Computed values

Formula, Space group, Method, Volume [Å³ per atom], experiment
tetragonal K2BaRuO4, I-4m2, DFT-r2SCAN, 17.4, -
monoclinic Rb2H2P2O6·2H2O, P21/c, DFT-r2SCAN, 12.6, -
orthorhombic MgZrMo3O12, Pna21, DFT-r2SCAN, 17.9, "volume = 17.60 Å³/atom (298 K, diffraction)"
monoclinic C14H12N4O4, Pc, r2SCAN+rVV10, 9.9, -
orthorhombic NiRh3Ga4, Fmmm, DFT-r2SCAN, 13.2, -
Cu3AuF8, P-1, DFT-r2SCAN, 13.4, -
tetragonal ordered LaPt2In0.5Al1.5, P-4m2, DFT-r2SCAN, 20.3, -
tetragonal Ta2WSi2, P4/mbm, DFT-r2SCAN, 15.2, -